First-principles data

FeTaO4 (space group I41md) was studied in r²SCAN+rVV10, where its maximum local moment m_max equals 3.87 μ_B, its magnetisation μ0M equals 0.00 T and its energy of the lowest non-ferromagnetic order relative to the ferromagnetic state equals -140 meV per magnetic atom. In experiments on FeTaO4 (P42/mnm), the ordered moment is 2.96 μB (for Fe, 77 K).
Ba3CrS5 (space group No. 193) was studied in PBE, where its maximum local moment m_max equals 2.55 μ_B, its magnetisation μ0M equals 0.00 T, its abs(P(EF)) equals 0.0 % and its energy of the lowest non-ferromagnetic order relative to the ferromagnetic state equals -78 meV per magnetic atom. Experiment gives Ba3CrS5 (hexagonal, dimerized face-sharing CrS6 chains, P-62c) an ordered moment of 1.03 μB (for Cr, 4 K, neutron powder diffraction).
Within r2SCAN, HgNpO4 (space group Cmmm) is found to have a maximum local moment m_max of 0.84 μ_B, a magnetisation μ0M of 0.00 T and an energy of the lowest non-ferromagnetic order relative to the ferromagnetic state of -3 meV per magnetic atom.
Within r²SCAN+U+rVV10, Rb2CuMnCl6 (space group No. 139) is found to have a maximum local moment m_max of 4.28 μ_B, a magnetisation μ0M of 0.19 T, an abs(P(EF)) of 100 % and an energy of the lowest non-ferromagnetic order relative to the ferromagnetic state of 12 meV per magnetic atom.